Computed values

## GeNi₂Ru (Fm3̄m, no. 225), using the RuNi₂Sn cell parameters
SCAN results
density of electronic states g(E) within roughly 0.2 eV on either side of the Fermi level: 0.802 states/eV per atom
average Fermi velocity: 3.887 10⁵ m/s
spin polarization near the Fermi level: -34.84 %
largest single-site spin moment (m_max): 1.722 μ_B

## Ruddlesden-Popper Mo₂O₇Sr₃ (I4/mmm, no. 139)
PET-OMAD-S (machine-learned potential) results
cell volume per atom: 13 Å³ per atom

## palladium monosilicide (P2₁3, no. 198)
LDA results
density of electronic states g(E) within roughly 0.2 eV on either side of the Fermi level: 0.324 states/eV per atom

## Br₃Li₆N (C2/m, no. 12)
MS2 results
remark: doubtful: it includes the strain energy of another functional's geometry
E − E(I4/m): -5.83 meV atom⁻¹

## 3R-tungsten disulfide, -0.75% isotropic strain within the (0001) plane
r2SCAN+D3(BJ) results
remark: without LO-TO splitting
top zone-centre optical mode: 443 cm-1
lab value: WS2 (P63/mmc): highest zone-centre phonon = 438 cm⁻¹ (at 300 K, by infrared reflectance, on a pressed pellet)

## CaRh2O4 (Fd-3m), +4.5% uniaxial strain along [111]
PBE results
theoretical energy gap: 1.1 eV

## NbSi₄TaTi₂ (Pmmm, no. 47), external pressure of 16 GPa
PBEsol results
density of electronic states g(E) within roughly 0.2 eV on either side of the Fermi level: 0.495 states/eV per atom

## CdF₄Zn, freestanding sheet
PBE results
effective mass of electrons: 0.56 m₀